{"formula": "Ge3IrLa", "sg": "I4mm", "case": "biaxially strained by +2% in the (001) plane", "observed": "unstrained Ge3IrLa (I4mm): band gap = 0 eV (a metal, no gap)", "xc": "r²SCAN", "computed VBM–CBM gap [eV]": 0.00}